First-principles data

* α-tantalum hemicarbide [No. 164]: PET-MAD-S 1.6 (machine-learned potential) volume 13.8 Å³ per atom [expt.: volume 13.77 Å³/atom (293 K, diffraction)]
* C10H5ClO3 [P-1]: r²SCAN+D3(BJ) volume 10.7 Å³ per atom [expt.: volume 10.95 Å³/atom (100 K, diffraction)]